Calculated properties

Compound; Space group; Case; Theory; Remark; Average volume per atom [Å³/atom]; lab value
Pd4RuZn5; P4/mmm, No. 123; -; PET-MAD-S 1.6 (machine-learned potential); -; 14; -
RuTaW6; P4/mmm, No. 123; -; DFT-PBEsol; -; 16; -
GaMnNi2; I4/mmm, No. 139; under an applied pressure of 15 GPa; CHGNet 0.3.0 (machine-learned potential); -; 11; -
Ga2LaMgNi2; P-3m1, No. 164; -; DFT-PBEsol; -; 18; -
uranium dodecaboride; Fm-3m, No. 225; -; PBEsol+SOC; -; 8; volume = 8.01 Å³/atom (diffraction)
Cu2SiSe4; I-42m; +0.8% biaxial strain in the (110) plane; DFT-r2SCAN; -; 22; -
Pt2IrNiSi4; Pm; -; DFT-r2SCAN; -; 14; -
Al5PdY; P4/mmm, No. 123; -; DFT-PBEsol; -; 18; -
Mo2S2Se4W; Cm, No. 8; (001) biaxial strain, ε = -2.4%; HSE06+D3; -; 19; -
BaP10Si7; P1, No. 1; (001) biaxial strain, ε = +0.8%; DFT-HSE06; -; 21; -
Ga4In2SeTe5; Cm, No. 8; (010) biaxial strain, ε = +1.5%; HSE06+D3; -; 32; -
H2KO3PS; Cm, No. 8; -; DFT-r2SCAN; -; 14; volume = 14.40 Å³/atom (293 K, diffraction)
strontium hexafluorogermanate; R-3m, No. 166; -; PET-MAD-S 1.6 (machine-learned potential); -; 12; -
ordered PdTe0.5Se1.5; Pc, No. 7; (010) biaxial strain, ε = -1.5%; rev-vdW-DF2; -; 21; -
C7H3ClN2O2; P-1, No. 2; -1.6% [010] uniaxial strain; HSE06+D3; -; 13; unstrained C7H3ClN2O2 (P-1): volume = 12.91 Å³/atom (294 K, diffraction)
Mg4SSeTe2; P-4m2, No. 115; -; DFT-PBEsol; -; 29; -
Hf3InN; Pm-3m, No. 221; -; PET-OMAD-S (machine-learned potential); -; 17; -
indium(II) telluride; C2/m, No. 12; -; PET-MAD-S 1.6+D3(BJ) (machine-learned potential); -; 35; InTe (Fm-3m): volume = 29.22 Å³/atom (diffraction)
Pb4S7Sn3; Imm2, No. 44; -4.5% [100] uniaxial strain; DFT-PBEsol; -; 24; -
ordered Sn0.75Si0.25; Imm2, No. 44; under an applied pressure of 1 GPa; GFN1-xTB (tight binding); doubtful: this method may have relaxed the cell to another structure than the given one; 29; -
AlAs3Ga2; Cmc21, No. 36; -; DFT-PBEsol; -; 23; -
Nb3Pt2; P63/mmc, No. 194; -; HISS; -; 19; -
MoN3Nb3; Immm, No. 71; -; DFT (LDA); -; 11; -
AgGa2Ta; P4/mmm, No. 123; -; PET-OMat-S (machine-learned potential); -; 17; -
Ag2CuNiSn4; C2/m, No. 12; -; HISS; -; 20; -
CoRu7; R-3m, No. 166; -; DFT-r2SCAN; doubtful; 14; -
Al4CuIr3; Pmmm, No. 47; -; PET-OMat-S (machine-learned potential); -; 14; -
GeNi2Pd2Ti; P4mm, No. 99; -; PET-OMat-S (machine-learned potential); -; 14; -
AsBiCs4O5; Cm, No. 8; -; DFT-PBEsol; -; 26; -
Bi2NiO6Ru; P4/mmm, No. 123; -; DFT-PBEsol; doubtful; 12; -
ordered Ga0.375Al0.625As; Cm, No. 8; Cm site ordering, fraction of unlike pairs = 50%; DFT-r2SCAN; -; 23; -
AgBa4CuO8; Cmmm, No. 65; -; SevenNet-0 (machine-learned potential); -; 16; -